Computed values

AgCd2GaS4 [Pm] was studied in GGA-PBEsol, where its volume per atom equals 23.2 A^3/atom. In the lab, AgCd2GaS4 (Pmn21) shows a volume of 23.30 Å³/atom (293 K, diffraction).

Within r2SCAN meta-GGA, Ni2GeO4 [Fd-3m] (at 5 GPa) is found to have a volume per atom of 9.7 A^3/atom.